Crystal & Space group & Functional & Result & experiment \\
\hline
thiospinel FeCr2S4 & - & RPBE & mean atomic volume 18.1 Å³ per atom & volume = 17.83 Å³/atom (diffraction) \\
Co2MnGe & Fm-3m & vdW-DF3-opt2 & spin magnetic moment μS on the cobalt atom 1.03 μB; spin magnetic moment μS on the manganese atom 2.94 μB & ordered moment = 0.93 μB (for Co, XMCD), ordered moment = 3.25 μB (for Mn, XMCD) \\
antifluorite Mg2Pb & - & HSE06 & bulk modulus K 42 GPa & bulk modulus = 38.6 GPa (Voigt average from measured stiffnesses) \\
Bi2MnTe4 & R-3m, no. 166 & SCAN & G_iso 15.3 GPa; polycrystalline Young's modulus E 38.0 GPa; isotropic Poisson's ratio 0.242; single-crystal elastic constant C11 63.4 GPa; single-crystal elastic constant C12 21.0 GPa; single-crystal elastic constant C13 13.8 GPa & - \\